DFT results

Calculations on Br substituting for Te in Ca3NTe (R-3m) (1 in 7) with vdW-DF-C09 (remark: doubtful: it includes the strain energy of another functional's geometry) yield a substitution energy E_sub of 0.95 eV.
Calculations on ScSnGe2 (Cmcm) with DFT-r2SCAN (remark: doubtful: the cell and its end members may not have kept one structure) yield a mixing energy relative to ScGe3 and ScSn3 in the P63/mmc structure of 0.546 meV/atom.
When undoped MgTe (β, wurtzite, P63mc) is measured, the band gap is 3.49 eV (direct). Calculations on a substitutional Mo impurity at the Mg site (Mo_Mg) in wurtzite MgTe (P6_3mc, hexagonal) (1-in-24 replacement) with WC yield a computed max. energy gap near E_F of 0.890 eV and a computed gap between the highest occupied and lowest unoccupied levels of 0.136 eV.
Calculations on a (100)-oriented V4Ru4Ni5 surface (I4/m, tetragonal) (film thickness 9.2 Å) with DFT-r2SCAN yield a surface energy of 2.99 J m-2.
Calculations on a (101)-oriented Ba5Sr4Mg surface (P4/mmm, tetragonal) (film thickness 8.6 Å) with DFT-r2SCAN yield a computed electronic band gap of 0.00 eV.
Calculations on CsKLi2Cd2O4 (Cm, monoclinic) with MN12-L yield a CBM effective mass of 0.38 m_0.
With DFT-r2SCAN, we obtain for Mg3Y3PdAgAl (P-6) (remark: doubtful) an electronic DOS in a window of about ±0.4 eV centered on the Fermi energy of 0.694 states/eV per atom.
Calculations on the (010) surface of Hf3Pt2PdZnIn2 (Amm2) (19.3 Å film) with OFR2 yield an electronic DOS in a window of about ±0.2 eV centered on the Fermi energy of 0.543 states/eV per atom.
Experiment gives NaTaO3 (orthorhombic perovskite, Pnma) a band gap of 4.0 eV. Calculations on NaTaO3 (R3c, rhombohedral) with TASK yield a computed electronic band gap of 3.97 eV.
With DFT-r2SCAN, we obtain for Ti2TlInSn2 (Pm, monoclinic) (remark: doubtful: the cell and its end members may not have kept one structure) a mixing energy relative to TiInSn and TiTlSn in the Cmcm structure of 49.19 meV/atom.
Calculations on LuY2Fe9 (R-3m, rhombohedral) with N12 yield a magnetization M of 1.43 μB/atom.
With r2SCAN+D3(BJ)-ATM, we obtain for a substitutional La impurity at the Sc site (La_Sc) in cubic ScN (1-in-16 replacement) a substitution energy E_sub of 3.71 eV.
Calculations on a substitutional Sn impurity at the In site (Sn_In) (12-fold site) in ScPdIn2 (C2/m, monoclinic) (1-in-16 replacement) with PET-MAD-S 1.6 (machine-learned potential) yield a substitution energy E_sub of 0.11 eV.
Calculations on Hf2ZrO (C2, monoclinic) with DFT-PBEsol yield a computed electronic band gap of 0.00 eV.
Calculations on a neutral Pt vacancy defect (Vac_Pt) (next to 8 Al and 2 Cu) in IrPt2CuAl8 (C222, orthorhombic) (36-atom supercell, elemental reference states) with DFT-r2SCAN yield a ΔE_f of 2.87 eV.
Calculations on Sc4InGaN2 (P-6m2, hexagonal) with r2SCAN+SOC yield an electronic DOS in a window of about ±0.4 eV centered on the Fermi energy of 0.473 states/eV per atom.
With DFT-HSE06, we obtain for a slab model of the (10-11) surface of Nb6Ni7 (thickness of about 8 Å, with substitution of the outermost Nb by Zr) an electronic DOS in a window of about ±0.2 eV centered on the Fermi energy of 0.760 states/eV per atom.
Calculations on a substitutional Gd impurity at the In site (Gd_In) in Ti2InN MAX phase (1-in-8 replacement) with LDA+U yield an electronic DOS in a window of about ±0.4 eV centered on the Fermi energy of 0.635 states/eV per atom, a spin polarisation of the electronic states near the Fermi level of 1.41 %, a total spin moment per cell of 8.102 Bohr magnetons and a largest single-site spin moment (m_max) of 7.045 Bohr magnetons.
With r2SCAN+rVV10, we obtain for a neutral Ga vacancy defect (Vac_Ga) (site 4 of 5) in Ga5Al2Sb7 (R3m, rhombohedral) (42-atom supercell, elemental reference states) (remark: doubtful) a ΔE_f of 2.45 eV.
Calculations on a substitutional In impurity at the Ru site (In_Ru) in post-perovskite CaRuO3 (1-in-6 replacement) with rVV10 yield an electronic DOS in a window of about ±0.4 eV centered on the Fermi energy of 0.700 states/eV per atom.
When Li2ZnSnS4 (Pc) is measured, the band gap is 2.87 eV (powder, diffuse reflectance). With TASK, we obtain for Li2ZnSnS4 (Pc, monoclinic) a computed max. energy gap near E_F of 3.559 eV and a computed gap between the highest occupied and lowest unoccupied levels of 3.559 eV.
With HISS, we obtain for Y3PdAg2 (P-3m1, trigonal) an electronic DOS in a window of about ±0.4 eV centered on the Fermi energy of 0.541 states/eV per atom.
In experiments on undoped MgGeP2 (sphalerite, F-43m), the band gap is 2.0 eV. Calculations on a substitutional Au impurity at the Ge site (Au_Ge) in MgGeP2 (I-42d, tetragonal) (1-in-8 replacement) with DFT-HSE06 yield a computed max. energy gap near E_F of 1.586 eV and a computed gap between the highest occupied and lowest unoccupied levels of 0.000 eV.
Calculations on a substitutional Fe impurity at the Co site (Fe_Co) in Mg2RuCoSb2 (C2/c, monoclinic) (1-in-4 replacement) with DFT-HSE06 (remark: doubtful: it includes the strain energy of another functional's geometry) yield a substitution energy E_sub of -1.01 eV.